MgO3Zn2 in P3m1, copper dopant on a zinc site (site 1 of 2), 1-in-8 replacement | PBE+U+D3 | calculated widest gap near the Fermi level: 0.705 eV | calculated gap between filled and empty levels: 0.000 eV; vs measured: MgO3Zn2 (alloy, P63mc): band gap = 3.99 eV (film, optical transmission)
Mg3O5Zn2 in C2/m, copper dopant on a zinc site, 1-in-6 replacement | DFT (LDA) | calculated widest gap near the Fermi level: 1.856 eV | calculated gap between filled and empty levels: 0.000 eV
(0 0 1) CrN3Ti2 surface in Immm, 4.4 Å thin film | DFT-PBEsol | density of states within about 0.2 eV of the Fermi level: 0.690 states/eV per atom | spin polarisation near the Fermi level: 35.67 % | largest spin moment on one atom: 1.969 μB
(1 0 0) C6Hf5Ti surface in C2/m, 14.5 Å thin film | DFT-PBEsol | work function: 3.64 eV